Computed values

| compound | symmetry | case | method | remark | result | expt. |
|---|---|---|---|---|---|---|
| Co4Ni5 | I4/mmm, No. 139 | - | SevenNet-0 (machine-learned potential) | - | elastic constant C44 104.4 GPa; ν_H 0.337; longitudinal sound speed in the polycrystalline material 5.733 km/s; transverse wave speed c_T in a polycrystalline solid 2.845 km/s; θ_D from the mean sound velocity 428.9 K | - |
| Fe8Rh3Pt2Ni3 | Amm2 | - | MACE-MPA-0 (machine-learned potential) | - | volume 13 Å3/atom | - |
| silver gallium sulfide | P3m1, No. 156 | uniaxially strained by -3% along [11-20] | HSE06 hybrid DFT | - | ⟨ε_⊥⟩ 3.528 % | - |
| SbNS2F6 | C2/m, No. 12 | at 4 GPa | mTASK | - | calculated band gap 3.2 eV | - |
| Y2AsSb | P4/mmm, No. 123 | - | r2SCAN meta-GGA | - | electronic density of states near the Fermi level (within about 0.2 eV) 0.081 states/eV per atom | - |
| K2AlGaSe4 | C2, No. 5 | ordered C2 structure with 33% unlike-atom pairs | PBEsol+D3(BJ) | doubtful: it includes the strain energy of another functional's geometry | ΔE relative to the C2 ordered structure (100% unlike pairs) -1.030 meV atom⁻¹ | - |
| Sc3PtAu2 | P4/mmm, No. 123 | - | OFR2 | doubtful | electronic density of states near the Fermi level (within about 0.2 eV) 0.687 states/eV per atom | - |
| PbSiC2 | Pmm2, No. 25 | - | rev-vdW-DF2 | - | calculated band gap 0.0 eV | - |
| Mn2SiGe | P21, No. 4 | - | HISS | - | magnetic moment per atom 2.0 Bohr magnetons per atom | MnSi0.5Ge0.5 (alloy, B20 cubic chiral, P213): saturation moment per atom = 0.5 μB (high-field magnetization) |
| Ta7Ni | I4/mmm, No. 139 | - | DFT (PBEsol) | doubtful: two programs disagree under PBEsol | n at 589 nm 2.815; extinction coefficient at 589 nm 4.295 | - |
| LaOs4As12 | Im-3, No. 204 | at 3 GPa | SCAN | - | electronic density of states near the Fermi level (within about 0.4 eV) 0.536 states/eV per atom | - |
| phosphorus pentachloride | P21/c, No. 14 | - | optB88-vdW | doubtful: it includes the strain energy of another functional's geometry | ΔE_f -0.7 eV per atom | PCl5 (P4/n): formation enthalpy = -443.5 kJ/mol (298 K) |
| AsS2 | C2/m, No. 12 | uniaxially strained by +1% along [010] | HSE06+D3 | - | m_e* 0.55 mₑ | - |
| Al3Y3AgCuZn | P-6, No. 174 | - | optB88-vdW | - | calculated band gap 0.0 eV | - |
| HfPtS4 | P-1, No. 2 | using the HfPtSe4 cell parameters | r2SCAN+D3(BJ) | doubtful: a control may not isolate what it is meant to, or may not be quite as described | calculated band gap 1.3 eV | - |
| Ti4MnAu3 | P4/mmm, No. 123 | - | r2SCAN+rVV10 | doubtful: it includes the strain energy of another functional's geometry | ΔE_f -0.4 eV per atom | - |
| TiPtO4 | Imm2 | - | SCAN+rVV10 | - | volume 11 Å3/atom | - |
| CaAl2Te4 | I422, No. 97 | - | MS-B86bl | - | volume 33 Å3/atom | - |
| Ti2Ag | Cmcm, No. 63 | - | DFT (PBEsol) | - | magnetic moment per atom 0.1 Bohr magnetons per atom | - |
| Sc4BSb2 | I4/mmm | -1% biaxial strain in the (100) plane | r2SCAN meta-GGA | - | volume 22 Å3/atom | - |
| Ir2AgCuAl6 | P3m1, No. 156 | - | MACE-MPA-0 (machine-learned potential) | without LO-TO splitting | ω_max(Γ) 363 cm^-1 | - |
| lead oxalate | C2/c, No. 15 | (010)-plane biaxial strain: -0.8% | r2SCAN+rVV10 | - | volume 13 Å3/atom | - |
| MgY2Ni9 | R3m | - | SevenNet-0 (machine-learned potential) | - | K_0 137 GPa | - |
| platinum monogermanide | P63/mmc, No. 194 | - | DFT (PBEsol) | - | electronic density of states near the Fermi level (within about 0.2 eV) 0.437 states/eV per atom; average Fermi velocity 7.808 10⁵ m/s; Voigt–Reuss–Hill shear modulus 48.06 GPa; aggregate Young's modulus Y (VRH) 131.8 GPa; elastic constant C11 206.3 GPa; elastic constant C12 154.2 GPa | - |
| Fr2PtF6 | Fm-3m, No. 225 | - | mBJ | - | calculated minimum direct energy gap 4.258 eV | - |
| MnMo7 | P4/mmm, No. 123 | (100)-plane biaxial strain: +0.8% | SevenNet-l3i5 (machine-learned potential) | - | E_strained − E_unstrained 1.264 meV atom⁻¹; mean biaxial stress (tension positive) 1.606 GPa | - |
| TiNbMn2 | P4/mmm, No. 123 | - | SevenNet-0 (machine-learned potential) | - | elastic constant C44 20.13 GPa; ν_H 0.405; longitudinal sound speed in the polycrystalline material 6.048 km/s; transverse wave speed c_T in a polycrystalline solid 2.414 km/s; θ_D from the mean sound velocity 339.6 K | - |
| Nb2Co3Cu | R-3m | -2% biaxial strain in the (10-10) plane | DFT (PBEsol) | - | electronic density of states near the Fermi level (within about 0.2 eV) 1.279 states/eV per atom; E_strained − E_unstrained 14.28 meV atom⁻¹; mean biaxial stress (tension positive) -9.485 GPa | - |
| Ca2CoPt3 | C2/m, No. 12 | - | DFT (PBEsol) | - | volume 17 Å3/atom | - |
| stannite-type CuMn2InSe4 | - | uniaxially strained by -0.5% along [110] | HSE06 hybrid DFT | - | unit-cell edge length a 5.852 Å; cell length c 11.81 Å; density 4.960 g/cm³; mean distance to the closest neighbouring atom 2.502 Å; shortest In–neighbor distance in the first coordination shell 2.600 Å; maximum first-shell In–neighbour separation r_max 2.602 Å | unstrained CuMn2InSe4 (I-42m): a = 5.811, c = 11.574 Å (powder X-ray diffraction) |
| CoNi2In3 | P-3m1, No. 164 | - | AM05 | - | electronic density of states near the Fermi level (within about 0.2 eV) 0.747 states/eV per atom; spin polarisation of the electronic states near the Fermi level -16.50 %; largest local spin magnetic moment μ_spin 0.306 μ_B | - |
| YAgAl | Imm2, No. 44 | - | r2SCAN meta-GGA | - | unit-cell edge length a 4.590 Å; b-axis lattice constant 7.138 Å; cell length c 7.878 Å; density 5.758 g/cm³; mean distance to the closest neighbouring atom 2.808 Å; min. NN distance for Ag 2.654 Å | - |